First-principles data

ZnRu3SiGe [#139] | DFT-PBEsol | cell parameter a: 4.176 Å | c-axis length: 17.90 Å | D_calc: 9.986 g/cm3 | ⟨dNN⟩: 2.517 Å
AgNbO3 [R-3c] | DFT (r2SCAN) | cell volume per atom: 12.1 Å3/atom; vs experiment: AgNbO3 (Pbcm): volume = 12.15 Å³/atom (292 K, diffraction)
Rh2SrSiAs [#107] | optB88-vdW | cell volume per atom: 18.9 Å3/atom
Cd3ZnSSe2Te [#38] | Stillinger-Weber (force field) | Voigt–Reuss–Hill shear modulus: 29.30 GPa | VRH Young's modulus: 75.18 GPa | maximum zone-centre vibrational frequency of the computational cell: 390.8 cm-1 | mixing energy relative to Cd4SSe2Te and Zn4SSe2Te in the Amm2 structure: 42.35 meV atom⁻¹ | isotropic Poisson ratio (VRH): 0.283 | longitudinal sound velocity vl (polycrystalline): 4.178 km/s
Ag2BaSiSe4 [#121], biaxially strained by +1.5% in the (001) plane | hybrid DFT (HSE06) | relative change in the (001) interplanar spacing: -1.985 %
ZnSc2GeN4 [#82] | RPA@r²SCAN | formation energy per atom: -0.95 eV/atom
strontium silver fluoride SrAgF4 [#140] | DFT-PBEsol | mean density of states in a window of roughly ±0.4 eV centred on EF: 0.448 states/eV per atom
zirconium titanium palladium silicide ZrTi2Pd3Si3 [#156] | DFT (r2SCAN) | formation energy per atom: -0.74 eV/atom
Ba2AgGa intermetallic [#160] | DFT-PBEsol | mean density of states in a window of roughly ±0.2 eV centred on EF: 0.690 states/eV per atom | Voigt–Reuss–Hill shear modulus: 6.75 GPa | VRH Young's modulus: 17.50 GPa | elastic stiffness coefficient c11: 41.04 GPa | elastic stiffness coefficient c12: 15.55 GPa | elastic stiffness coefficient c13: 8.46 GPa
magnesium zinc cadmium telluride MgZn2CdTe4 [#6] | DFT-PBEsol | longitudinal sound velocity vl (polycrystalline): 3.542 km/s | polycrystalline transverse sound velocity: 1.800 km/s | θD^el: 191.7 K
cobalt platinum silicide CoPt2Si6 [#164] | DFT-PBEsol | mean density of states in a window of roughly ±0.2 eV centred on EF: 0.181 states/eV per atom
Zr3S5Te [#156], ε = +3% along [11-20], all other strain components zero | rVV10 (remark: without LO-TO splitting) | top zone-centre optical mode: 311 cm-1
NaC2N2Br [#12] | hybrid DFT (HSE06) | cell volume per atom: 19.4 Å3/atom
Zn2Hg2STe3 [#6], under an applied pressure of 4 GPa | DFT-PBEsol | cell volume per atom: 26.7 Å3/atom
AgHfZn4 intermetallic [#191], lattice fixed to that of MgHfZn4 | DFT-PBEsol | c-axis resistivity–mean free path product: 8.854 10⁻¹⁶ Ω m²
LuScTa2O8 [C2] | DFT-PBEsol | low-frequency dielectric constant: 24.5
Cd3ZnTe4 [Pm] | DFT (r2SCAN) | formation energy per atom: -0.55 eV/atom
gold nickel oxide AuNiO2 [#194] | DFT (r2SCAN) | lowest zone-center optical phonon frequency (negative if imaginary): 56.80 cm-1
BaLiCu2 intermetallic [#160] | DFT-PBEsol | lowest zone-center optical phonon frequency (negative if imaginary): 49.41 cm-1 | phonon-limited basal-plane resistivity at room temperature: 52.12 μΩ-cm | phonon contribution to the c-axis resistivity at room temperature: 111.4 μΩ-cm | EPC constant λ: 0.683 | average distance an electron travels between collisions at room temperature: 2.930 nm
L10 iron platinum, uniaxially strained by +2% along [100] | r²SCAN+rVV10 | mean density of states in a window of roughly ±0.2 eV centred on EF: 0.644 states/eV per atom | mean Fermi velocity ⟨vF⟩: 5.083 10⁵ m/s | spin polarisation of the electronic states near the Fermi level: -59.09 % | largest on-site spin moment: 3.266 μ_B | E_strained − E_unstrained: 5.373 meV atom⁻¹ | axial stress under uniaxial loading (tensile positive): 5.630 GPa; vs experiment: FePt (P4/mmm): ordered moment = 2.8 μB (for Fe, by neutron diffraction, on a bulk sample)
In3Al3P5Bi [#8] | hybrid DFT (HSE06) | cell volume per atom: 24.7 Å3/atom
TaNiSi [F-43m], +1% biaxial strain in the (001) plane | hybrid DFT (HSE06) | mean density of states in a window of roughly ±0.2 eV centred on EF: 0.499 states/eV per atom | mean Fermi velocity ⟨vF⟩: 5.188 10⁵ m/s | E_strained − E_unstrained: 2.383 meV atom⁻¹ | ⟨σ∥⟩ (tension positive): 2.751 GPa
Al2MgSeSTe2 [#1] | DFT (r2SCAN) | low-frequency dielectric constant: 8.0
TiPtAuAg intermetallic [#119] | DFT-PBEsol | formation energy per atom: -0.41 eV/atom
Zr3Co4Ge4 [Immm] | DFT (LDA) (remark: doubtful: it includes the strain energy of another functional's geometry) | formation energy per atom: -0.74 eV/atom
rubidium magnesium iodide Rb2MgI4 [#139] | BLYP | calculated Eg: 2.39 eV
TaAgCo2 intermetallic [#123] | DFT (r2SCAN) (remark: doubtful: the average over energy may be far from the value at the Fermi level itself, and can even change the other way) | mean density of states in a window of roughly ±0.2 eV centred on EF: 0.391 states/eV per atom
yttrium lutetium nickel antimonide YLu3Ni4Sb4 [#215] | DFT (r2SCAN) | cell volume per atom: 20.4 Å3/atom
sodium silver fluoride NaAgF6 [#166], under an applied pressure of 1.5 GPa | DFT (r2SCAN) (remark: doubtful: two programs disagree under PBEsol) | calculated Eg: 1.55 eV
Cd2Pb2SnS5 [R3m] | HISS | cell volume per atom: 23.3 Å3/atom
TlPF4 [#5] | DFT (r2SCAN) | mean distance d_avg of the 4 nearest atoms from the P site: 1.702 Å
niobium molybdenum nitride NbMoN [#157] | r²SCAN+rVV10 | formation energy per atom: -0.76 eV/atom